First-principles data

PBEsol + SOC run on BiPtTe (P213, no. 198) finished: intrinsic resistivity at 300 K = 48.0 micro-ohm cm
r2SCAN run on Ti2VSi6 (C222) finished: intrinsic resistivity at 300 K = 14.0 micro-ohm cm
r2SCAN run on DyAl (Pbcm, no. 57) finished: intrinsic resistivity at 300 K = 72.0 micro-ohm cm
r2SCAN run on Sc2AsTe (R-3m) finished: intrinsic resistivity at 300 K = 24.0 micro-ohm cm
r2SCAN run on SrRhGa4 (Pmma, no. 51) finished: intrinsic resistivity at 300 K = 33.0 micro-ohm cm
r2SCAN run on Y2RuAl4Ge2 (I4/mmm, no. 139) finished: intrinsic resistivity at 300 K = 36.0 micro-ohm cm
r2SCAN run on LaNi2Si (R-3m, no. 166) finished: intrinsic resistivity at 300 K = 16.0 micro-ohm cm
r2SCAN run on In2Te (P-3m1) finished: intrinsic resistivity at 300 K = 33.0 micro-ohm cm
r2SCAN run on HoRh2Ge2 (I4/mmm) finished: intrinsic resistivity at 300 K = 28.0 micro-ohm cm
PBEsol + SOC run on Sc2MgIr4Ga (P4/mmm) finished: intrinsic resistivity at 300 K = 8.3 micro-ohm cm
r2SCAN run on Tb3Cu4Si4 (Immm, no. 71) finished: intrinsic resistivity at 300 K = 21.0 micro-ohm cm
PBEsol + SOC run on La3NiPd2Sn3 (P-62m, no. 189) finished: intrinsic resistivity at 300 K = 43.0 micro-ohm cm
PBEsol + SOC run on Ba5Ga5Sn (P-6m2, no. 187) finished: intrinsic resistivity at 300 K = 94.0 micro-ohm cm
PBEsol + SOC run on SrPtGe (P213) finished: intrinsic resistivity at 300 K = 34.0 micro-ohm cm
PBEsol + SOC run on α-W finished: intrinsic resistivity at 300 K = 5.4 micro-ohm cm; vs experiment: resistivity 5.5 μΩ cm (bulk value)
r2SCAN run on La12Ni6Zn (Im-3) finished: intrinsic resistivity at 300 K = 280.0 micro-ohm cm
r2SCAN run on MgCu2-type BaPt2 finished: intrinsic resistivity at 300 K = 29.0 micro-ohm cm
r2SCAN run on Ba2Mg17 (R-3m, no. 166) finished: intrinsic resistivity at 300 K = 33.0 micro-ohm cm
r2SCAN run on 3R-CaSi2 finished: intrinsic resistivity at 300 K = 42.0 micro-ohm cm; vs experiment: resistivity 33.2 μΩ cm (3-layer polytype, polycrystal, 273 K)
PBEsol run on Ni5Pt (Cmmm, no. 65) finished: intrinsic resistivity at 300 K = 3.4 micro-ohm cm
PBEsol + SOC run on Zr2Sb (I4/mmm) finished: intrinsic resistivity at 300 K = 49.0 micro-ohm cm
PBEsol + SOC run on ScPdPt2 (P4/mmm, no. 123) finished: intrinsic resistivity at 300 K = 20.0 micro-ohm cm
r2SCAN run on ε-Ag3Sn (Pmmn) finished: intrinsic resistivity at 300 K = 9.6 micro-ohm cm; vs experiment: resistivity 12.5 μΩ cm (Cu3Ti type (oP8))
PBEsol + SOC run on TaRh2Zn (I4/mmm) finished: intrinsic resistivity at 300 K = 12.0 micro-ohm cm